* RbLiHgF6 (space group P312), constrained to the KLiHgF6 lattice: PBEsol electronic density of states near the Fermi level (within about 0.2 eV) 1.074 states/eV per atom
* NbS (space group P-6m2): PBEsol+DMFT maximum long-time d-shell magnetic moment in the paramagnetic phase 0.112 μB, highest instantaneous on-site magnetic moment of the d electrons 1.718 μB, mass enhancement m*/m 1.117
* PbO (space group Pnma), -2% isotropic strain within the (100) plane: r2SCAN+rVV10 volume per atom 18.3 Å^3/atom [experiment: unstrained PbO (P4/nmm): volume = 19.63 Å³/atom (78 K, diffraction)]
* ScNi2Ge2 (space group I4/mmm): SevenNet-0 (machine-learned potential) (remark: without LO-TO splitting) highest phonon wavenumber at q = 0 (without LO–TO splitting) 262 cm^-1